{"formula": "Ba2FeTaO6", "sg": "P4/mmm", "xc": "PBEsol", "remark": "not the ground state", "density of electronic states g(E) within roughly 0.2 eV on either side of the Fermi level [states/eV per atom]": 0.241, "spin polarization ratio near the Fermi energy [%]": -49.92, "maximum local spin moment [μB]": 3.323}
{"formula": "LaPtPO", "sg": "P4/nmm", "xc": "mBEEF", "R(589 nm) [%]": 19.42, "n at 589 nm": 2.567, "extinction coefficient κ (λ = 589 nm)": 0.140, "n at 193 nm": 2.281, "extinction coefficient κ (λ = 193 nm)": 1.357}
{"formula": "Cd2ZnS2Te", "sg": "P3m1", "xc": "Stillinger-Weber (force field)", "volume [Å^3/atom]": 25.7}
{"formula": "Fe2AlB2", "sg": "Cmmm", "case": "+3.6% uniaxial strain along [100]", "xc": "PBEsol", "volume [Å^3/atom]": 9.0, "experiment": "unstrained Fe2AlB2 (Cmmm): volume 9.28 Å³/atom (diffraction)"}
{"formula": "Sc2Fe2CoAl", "sg": "C2/m", "xc": "TM", "density of electronic states g(E) within roughly 0.2 eV on either side of the Fermi level [states/eV per atom]": 0.735, "spin polarization ratio near the Fermi energy [%]": -6.20, "maximum local spin moment [μB]": 1.747}
{"formula": "VS", "sg": "Fm-3m", "xc": "SevenNet-0 (machine-learned potential)", "remark": "not the ground state", "formation enthalpy [eV atom⁻¹]": -0.58, "experiment": "VS (phase not stated): formation enthalpy -188 kJ/mol (298 K)"}
{"formula": "ZrHfSnSe6", "sg": "P3m1", "xc": "HSE06", "calculated bandgap [eV]": 0.99}
{"formula": "paraelectric BaAl2O4", "case": "-2.4% biaxial strain in the (0001) plane", "xc": "MACE-MPA-0 (machine-learned potential)", "volume [Å^3/atom]": 14.9, "experiment": "unstrained BaAl2O4 (P6322): volume 14.88 Å³/atom (diffraction)"}